Simulation summary

monoclinic silver(II) oxide
functional: hybrid DFT (HSE06)
calculated E$_{gap}$: 1.07 eV
expt.: band gap = 1.0 eV (lower end of a quoted experimental range)